| crystal | symmetry | system | measured | functional | remark | atomic volume [Å^3/atom] |
|---|---|---|---|---|---|---|
| Si3C2Sn | P3m1 | external pressure of 8 GPa | - | rev-vdW-DF2 | - | 14 |
| AlVAs2Br2 | I-4m2 | +1% biaxial strain in the (001) plane | - | DFT (PBEsol) | doubtful | 22 |
| Hf2Ni2Sn | P4/mbm | -1% uniaxial strain along [001] | - | DFT (PBE) | - | 17 |
| 1T-niobium(IV) sulfide | - | - | - | DFT-LDA | - | 18 |
| CuAu-ordered InGaSb2 | - | - | - | DFT (PBE) | - | 33 |
| CdMgSe2 | P3m1 | - | - | MACE-MPA-0 (machine-learned potential) | - | 29 |
| Sc2Ni2N3I3 | P-6m2 | - | - | DFT (PBE) | - | 19 |
| LaIrSi3 | I4mm | (110) plane strained biaxially by -2.25% | unstrained LaIrSi3 (I4mm): volume = 17.99 Å³/atom (diffraction) | MACE-MPA-0 (machine-learned potential) | - | 18 |
| WMoGe2Si2 | Amm2 | (001) plane strained biaxially by +1% | - | DFT (PBE) | - | 15 |
| GaBAl2N4 | P3m1 | - | - | SevenNet-0 (machine-learned potential) | - | 10 |
| Ta5Ge3 | I4/mcm | +3.6% biaxial strain in the (001) plane | - | PET-MAD-S 1.6 (machine-learned potential) | - | 17 |
| AuGaTe2 | R-3m | - | - | PET-OMAD-S (machine-learned potential) | - | 24 |
| NiFe | Fd-3m | - | NiFe (P4/mmm): volume = 11.49 Å³/atom (diffraction) | SevenNet-0 (machine-learned potential) | - | 11 |
| WReO6 | P4/mmm | - | - | DFT (PBEsol) | - | 14 |
| NbCo | P-6m2 | - | - | MACE-MPA-0 (machine-learned potential) | - | 15 |
| Bi2InGaO6 | P-6m2 | external pressure of 1.5 GPa | - | DFT (PBEsol) | - | 14 |